Formula & Symmetry & Case & Method & Remark & Result & measured \\
\hline
Ru-Pd-Al-Sn compound Ru$_{3}$Pd$_{3}$Al$_{5}$Sn & #35 & -1% biaxial strain parallel to (001) & PBEsol & - & volume 14 Å³/atom & - \\
TaW$_{2}$C$_{2}$ (tantalum tungsten carbide) & #166 & - & optPBE-vdW & - & calculated band gap 0.0 eV & - \\
C$_{10}$H$_{14}$FeN$_{4}$O$_{12}$ & #2 & at a pressure of 4 GPa & r2SCAN+rVV10 & - & lattice constant a 4.826 Å; lattice constant b 7.315 Å; lattice constant c 9.172 Å; density 2.308 g/cm³; mean distance to the nearest neighbour 1.139 Å; shortest distance from Fe to its first shell of neighbours 2.001 Å & C10H14FeN4O12 (P-1): a = 5.036, b = 9.626, c = 8.128 Å (292 K, X-ray diffraction, on the paper's own axes) \\
SnGeSi$_{4}$N$_{8}$ & #6 & - & GFN1-xTB (tight binding) & - & volume 12 Å³/atom & - \\
MgBi$_{4}$O$_{8}$ (magnesium bismuth oxide) & #2 & - & LDA & - & calculated band gap 0.9 eV & - \\
CMn2 & C2/m & spins parallel & r2SCAN & - & calculated band gap 0.0 eV & - \\
C$_{26}$H$_{12}$Br$_{4}$GaS$_{14}$ & #11 & - & HSE03 & - & calculated band gap 0.0 eV & - \\
MgScInSiO6 & R3 & on the lattice of MgAlInSiO6 & HSE12s & doubtful & hole mass (harmonic mean over directions) 1.691 m_e & - \\
AlGaN2 & R-3m & - & LDA & - & volume 9 Å³/atom & - \\
Mg$_{3}$IrO$_{6}$ (magnesium iridium oxide) & #148 & +2% biaxial strain parallel to (0001) & revTPSS & - & density of states within about 0.4 eV of the Fermi level 0.626 states/eV per atom; energy relative to the unstrained cell 5.566 meV/atom; mean in-plane stress, positive in tension 4.242 GPa & - \\
RuAgF$_{6}$ (ruthenium silver fluoride) & #163 & at a pressure of 5 GPa & B1WC & - & calculated band gap 1.9 eV & - \\
CuAu-type NbIr & - & - & PET-OMat-S (machine-learned potential) & - & bulk modulus 247 GPa & bulk modulus = 301 GPa (CuAu type) \\
Cs$_{2}$HfF$_{4}$Br$_{2}$ & #12 & +2% biaxial strain parallel to (001) & r2SCAN & - & energy relative to the unstrained cell 1.197 meV/atom; mean in-plane stress, positive in tension 0.477 GPa & - \\
Mn-Co-Ni compound Mn$_{3}$Co$_{3}$Ni$_{2}$ & #71 & +1% biaxial strain parallel to (100) & PET-OMat-S (machine-learned potential) & - & energy relative to the unstrained cell 0.982 meV/atom; mean in-plane stress, positive in tension 1.395 GPa & - \\
ZrSeHBr & #160 & - & r2SCAN+D3(BJ) & - & energy of formation -1.4 eV/atom & - \\
Cu-Au compound CuAu$_{5}$ & #12 & - & PBEsol & - & volume 16 Å³/atom & - \\
Ti-Pd compound TiPd$_{7}$ & #187 & - & MS-B86bl & - & density of states within about 0.2 eV of the Fermi level 1.133 states/eV per atom & - \\
Mo5Pd & Cmmm & - & optPBE-vdW & - & volume 16 Å³/atom & - \\
Ti-Mn-Fe compound TiMnFe$_{4}$ & #216 & - & rSCAN & doubtful & net moment 1.9 μB/atom & - \\
SrCaTi$_{4}$O$_{10}$ (strontium calcium titanium oxide) & #1 & -3% biaxial strain parallel to (100) & HSE06 & - & volume 13 Å³/atom & - \\
Na2ThSb2 & P-3m1 & - & HSE06 & - & energy of formation -0.8 eV/atom & - \\
La-Rh-In compound La$_{2}$RhIn$_{8}$ & #123 & - & PBEsol & - & volume 24 Å³/atom & volume = 24.77 Å³/atom (293 K, diffraction) \\
iron carbodiimide & #187 & - & OFR2 & - & density of states within about 0.4 eV of the Fermi level 0.404 states/eV per atom; largest spin moment on one atom 3.324 μB & - \\
Zr-Ir-Rh-Co compound Zr$_{4}$IrRhCo$_{2}$ & #38 & - & HSE06 & - & calculated band gap 0.0 eV & - \\
Rh-Ti compound RhTi$_{7}$ & #225 & - & PBEsol & doubtful: the average over energy may be far from the value at the Fermi level itself, and can even change the other way & density of states within about 0.2 eV of the Fermi level 1.727 states/eV per atom & - \\
Mo-Ru-Ag-Al compound Mo$_{3}$Ru$_{3}$AgAl & #25 & [010]–[001] shear strain: +1.5% & AM05 & - & density of states within about 0.2 eV of the Fermi level 0.966 states/eV per atom & - \\
Mg$_{2}$LaTaO$_{6}$ (magnesium lanthanum tantalum oxide) & #146 & - & r2SCAN+rVV10 & doubtful: it includes the strain energy of another functional's geometry & energy of formation -3.3 eV/atom & - \\
AgCu$_{2}$GaTe$_{4}$ (silver copper gallium telluride) & #121 & - & N12 & - & volume 27 Å³/atom & - \\
Ca$_{3}$PdGa$_{3}$Ge$_{2}$ (calcium palladium gallium germanide) & #189 & - & HSE06 & - & calculated band gap 0.0 eV & - \\
MnNiSe2O8 & P-3m1 & - & mTASK & not the ground state; doubtful & mean electron mass 3.73 m_e & - \\
Cu$_{2}$HfTe$_{3}$ (copper hafnium telluride) & #12 & uniaxial strain ε = -3.6% along [100] & SevenNet-0 (machine-learned potential) & - & volume 25 Å³/atom & unstrained Cu2HfTe3 (C2/m): volume = 24.42 Å³/atom (diffraction) \\
CH$_{4}$N$_{2}$Se & #26 & - & HSE06+D3 & - & calculated smallest direct gap 4.036 eV & - \\